First-principles data

Compound  Space group  Theory  Remark  Calculated band gap [eV]  experiment
ZrPbO4  No. 88  DFT-HSE06  -  2.97  -
CdBi4Se7  No. 164  DFT-HSE06  -  0.89  -
La(IO3)3  Cc  DFT-HSE06  -  4.59  -
Cu2Ti3VP6O24  No. 1  r2SCANh  -  0.28  -
CuInSeS  I212121  DFT-HSE06  -  1.06  CuInSeS (alloy, I-42d): band gap = 1.2 eV
CoMo2B2  No. 71  DFT-r2SCAN  -  0.00  -
magnesium gallium sulfide (MgGa2S4)  No. 82  DFT-HSE06  -  3.97  -
SrGaO4B  No. 37  DFT-HSE06  -  5.64  -
Zr2PS  No. 160  DFT-r2SCAN  -  0.00  -
BaAl2O7B2  No. 155  DFT-HSE06  -  6.38  optical gap = 6.19 eV
AlGaCu2Te2S2  No. 5  DFT-HSE06  -  1.63  -
SnZnTl2Te4  No. 121  DFT-HSE06  -  1.00  -
CsCl-type PdMg  No. 221  DFT-r2SCAN  -  0.00  -
TbK3Cl6  No. 14  DFT-HSE06  4f levels left out  6.84  -
Sn2CdBeP4  No. 82  DD-r2SCANH with spin-orbit coupling  -  1.59  -
yttrium vanadate (YVO4)  No. 141  r2SCAN+U  -  3.37  band gap = 3.8 eV
Ba2OTe  P4/nmm  HSEsol  -  2.51  band gap = 2.93 eV (single crystal, optical absorption edge)
BaMo2O12As2  No. 14  DFT-HSE06  -  4.43  -
Co3Cr4(PO4)6  P-1  DFT-HSE06  -  3.98  -
PbLi2SiS4  No. 121  an optimally tuned hybrid with spin-orbit coupling  -  2.50  band gap = 2.51 eV (tetragonal)
Er4LiGe4  No. 62  DFT-r2SCAN  4f levels left out  0.00  -
BiCa2H  No. 129  G0W0 with spin-orbit coupling  -  1.00  -
MoScO4  No. 60  r2SCAN0  -  2.58  -
Mg2NbN3  P21/c  DFT-HSE06  -  2.37  -